DFT results

PET-OMat-S (machine-learned potential) run on rhombohedral HfW3C2N2 (space group #166) finished: volume per atom = 10.9 Å3/atom
GGA-PBEsol run on NiAs-type PtSn (space group P63/mmc), +2.25% biaxial strain in the (11-20) plane finished: volume per atom = 20.3 Å3/atom; vs expt.: unstrained PtSn (P63/mmc): volume = 19.81 Å³/atom (diffraction)
r²SCAN run on ZrPd2NiGe2 (space group P-4m2) finished: volume per atom = 16.3 Å3/atom
Stillinger-Weber (force field) run on monoclinic Cd6S2Se3Te (space group #8) finished: volume per atom = 27.7 Å3/atom
HSE06 run on cubic BaNbS3 (space group #221), +1.5% biaxial strain parallel to (001) finished: volume per atom = 23.3 Å3/atom
GGA-PBEsol run on tetragonal Cs2KZrOF5 (space group #107) finished: volume per atom = 19.8 Å3/atom
GGA-PBEsol run on rhombohedral Pb2STe (space group #160), -1% biaxial strain parallel to (0001) finished: volume per atom = 29.0 Å3/atom
PET-OMat-S (machine-learned potential) run on hexagonal GdH3 (space group #194), +2% biaxial strain parallel to (0001) finished: volume per atom = 10.5 Å3/atom; vs expt.: unstrained GdH3 (P-3c1): volume = 10.13 Å³/atom (diffraction)
GGA-PBEsol run on monoclinic Cu2Ni3Sn2 (space group #12), -1.5% biaxial strain parallel to (001) finished: volume per atom = 15.2 Å3/atom
HSE06 run on monoclinic CuGaTeS (space group #9) finished: volume per atom = 22.9 Å3/atom
r²SCAN+SOC run on monoclinic Y3In4Al2 (space group #12) finished: volume per atom = 23.7 Å3/atom
SG4 run on cubic Pt3O4 (space group #223) finished: volume per atom = 12.4 Å3/atom
HSE06+D3 run on trigonal Ga5Al3Te3Se5 (space group #156) finished: volume per atom = 27.5 Å3/atom
PET-OMat-S (machine-learned potential) run on monoclinic Cd5SSeTe3 (space group #8), +3% biaxial strain parallel to (001) finished: volume per atom = 33.4 Å3/atom
PET-OMat-S (machine-learned potential) run on tetragonal SbAlPAs (space group #109) finished: volume per atom = 20.7 Å3/atom
SevenNet-0 (machine-learned potential) run on rhombohedral CSi5 (space group #155), -1% biaxial strain parallel to (0001) finished: volume per atom = 16.3 Å3/atom
PET-OMat-S (machine-learned potential) run on monoclinic Mn2P2O7 (space group #14) finished: volume per atom = 11.9 Å3/atom; vs expt.: Mn2P2O7 (C2/m): volume = 11.45 Å³/atom (diffraction)
GGA-PBEsol run on TiCo7 (space group P-6m2), -0.75% biaxial strain in the (0001) plane (remark: doubtful) finished: volume per atom = 10.7 Å3/atom
GGA-PBEsol run on PbZr5C3Ge3 (space group P3m1) finished: volume per atom = 20.0 Å3/atom
PET-MAD-S 1.6 (machine-learned potential) run on trigonal CaCd5As4 (space group #164) finished: volume per atom = 23.7 Å3/atom
r²SCAN run on MnRuRhGa (space group R3m) finished: volume per atom = 13.5 Å3/atom
HSE06+D3 run on monoclinic Mg2CdI6 (space group #12), P = 4 GPa finished: volume per atom = 30.4 Å3/atom
GGA-PBEsol run on tetragonal WSn2O6 (space group #136) finished: volume per atom = 12.4 Å3/atom
BEEF-vdW run on Hf3MoC3N (space group Amm2) finished: volume per atom = 11.8 Å3/atom
r²SCAN run on PtPd5As (space group P4/mmm), -1.5% biaxial strain in the (001) plane finished: volume per atom = 15.5 Å3/atom
GFN1-xTB (tight binding) run on Al3GaBP5 (space group Cm), +2% uniaxial strain along [001] finished: volume per atom = 19.7 Å3/atom
GGA-PBEsol run on cubic Bi2Ge2O7 (space group #227) finished: volume per atom = 12.0 Å3/atom
PET-OMat-S (machine-learned potential) run on NiCu4Ag2In2 (space group C2/m) finished: volume per atom = 15.1 Å3/atom
r²SCAN run on hexagonal PtNi6Ge (space group #187), FM state (remark: doubtful) finished: volume per atom = 11.5 Å3/atom
r²SCAN run on triclinic La4Al3InO12 (space group #2) finished: volume per atom = 11.7 Å3/atom
EAM (force field) run on WTa3Co7Cu (space group P3m1) finished: volume per atom = 13.0 Å3/atom
GGA-PBEsol run on orthorhombic NaCd2InS4 (space group #38) finished: volume per atom = 25.5 Å3/atom